First-principles data

Q: What does HSE06 give for SrTa2O6 (Pnma)?
A: The calculated band gap is 4.8 eV.
When it is measured, the band gap is 4.4 eV (powder, diffuse-reflection absorption spectroscopy).